Calculations on In3GaN4 (indium gallium nitride) (#156) with DFT-HSE06 yield a calculated band gap of 1.01 eV. Calculations on alpha-CsCl (+1% (111) biaxial strain) with GW (G₀W₀@PBE) yield a calculated band gap of 7.81 eV. When unstrained CsCl (Pm-3m) is measured, the band gap is 8.2 eV. Calculations on rhombohedral BiAlO3 (#161) with DFT-HSE06 yield a calculated band gap of 3.97 eV. Calculations on SnZnS2 (tin zinc sulfide) (#160) (+2.4% (0001) biaxial strain) with HSE06@PBE yield a calculated band gap of 1.26 eV. Calculations on intermetallic Ti3NbCo12 (#65) with WC yield a calculated band gap of 0.00 eV. Calculations on Mo4S5Se3 (#6) (-1.6% (001) biaxial strain) with GFN1-xTB (tight binding) yield a calculated band gap of 1.49 eV. With WC, we obtain for ScYO3 (scandium yttrium oxide) (#161) (under uniaxial strain of -2.25% in the [0001] direction) a calculated band gap of 4.29 eV. In the lab, ScYO3 (amorphous) shows a band gap of 6.0 eV (film). With rev-vdW-DF2, we obtain for Ta4WVC6 (tantalum tungsten vanadium carbide) (#156) (-3.6% equibiaxial strain in (0001), other strain components zero) a calculated band gap of 0.00 eV. With LAK, we obtain for Pt3NiSi4 (platinum nickel silicide) (#6) (+1% (010) biaxial strain) a calculated band gap of 0.00 eV. With PBE0@PBE, we obtain for Si2N2O (#36) (under uniaxial strain of +2.4% in the [010] direction) a calculated band gap of 7.09 eV. With DFT-PBE, we obtain for Sn2GeSi (#160) (+3.6% equibiaxial strain in (0001), other strain components zero) a calculated band gap of 0.00 eV. With PBE+D3(BJ), we obtain for Mg2SiO4 (#139) a calculated band gap of 3.74 eV. Experimentally, Mg2SiO4 (forsterite, Pnma) has a band gap of 8.8 eV. Calculations on Na2Nb3S6 (sodium niobium sulfide) (#155) (under uniaxial strain of +1% in the [0001] direction) with DFT-PBEsol yield a calculated band gap of 0.00 eV. With r²SCAN+rVV10, we obtain for rock-salt PbSe (#225) a calculated band gap of 0.58 eV. When PbSe (Fm-3m) is measured, the band gap is 0.27 eV (powder, diffuse reflectance). With GW (G₀W₀@PBE), we obtain for cubic Li3Bi (-1.2% (001) biaxial strain) a calculated band gap of 0.89 eV. In experiments on unstrained Li3Bi (Fm-3m), the band gap is 0.7 eV (thermal gap). With DFT (LDA), we obtain for PbSnCl4 (lead tin chloride) (#166) (-1.2% (11-20) biaxial strain) a calculated band gap of 2.77 eV. Calculations on Cd3GaN (cadmium gallium nitride) (#221) with SCAN yield a calculated band gap of 0.00 eV. With DFT-HSE06, we obtain for Ge7Si (#156) a calculated band gap of 0.63 eV. Calculations on InAlAsSb (#25) with DFT-PBEsol yield a calculated band gap of 0.18 eV. Calculations on Cd3PbSe4 (Amm2) (on the lattice of Cd3PbS4) with DFT-HSE06 (remark: doubtful: a control may not isolate what it is meant to, or may not be quite as described) yield a calculated band gap of 0.31 eV. Calculations on RbZn4As3 (rubidium zinc arsenide) (#123) with rev-vdW-DF2 yield a calculated band gap of 0.00 eV. Measurements on it find a band gap of 0.58 eV (polycrystal, Arrhenius fit of intrinsic resistivity above 595 K). With DFT-r2SCAN, we obtain for MgSnO3 (R32) a calculated band gap of 2.95 eV. Measurements on MgSnO3 (phase not stated) find an optical gap of 3.38 eV (film, direct allowed, spray-deposited from 1:1 Mg:Sn solution, annealed at 500 C, Tauc plot). Calculations on Rb2Ni3S4 (rubidium nickel sulfide) (#69) with BLYP yield a calculated band gap of 0.84 eV. Calculations on Mg4Zn3O7 (R-3m) (+1.2% biaxial strain in the (0001) plane) with DFT-PBE yield a calculated band gap of 1.81 eV. Calculations on intermetallic CaPb2 (#194) with r²SCAN+SOC yield a calculated band gap of 0.00 eV. Calculations on GeSn2ZnO4 (P4/nmm) with DFT (LDA) yield a calculated band gap of 0.68 eV. Calculations on Fe3Co2Pd (P-3m1) with DFT-r2SCAN yield a calculated band gap of 0.00 eV. Calculations on HfPtS2Se2 (#6) (+2.25% shear deformation between [010] and [100]) with HSE06@PBE yield a calculated band gap of 0.85 eV. With PBE+D3(BJ), we obtain for VPt2Te6 (vanadium platinum telluride) (#12) a calculated band gap of 0.00 eV. With DFT-HSE06, we obtain for MoReTe4 (molybdenum rhenium telluride) (#187) (pressurized to 3 GPa) a calculated band gap of 0.00 eV. Calculations on TaMoN2 (tantalum molybdenum nitride) (#44) (under uniaxial strain of -1.2% in the [010] direction) with DFT-PBEsol yield a calculated band gap of 0.00 eV. With HSE06@PBE, we obtain for an atomically thin sheet of WMoS2Te2 (+1% in-plane biaxial strain) a calculated band gap of 1.54 eV.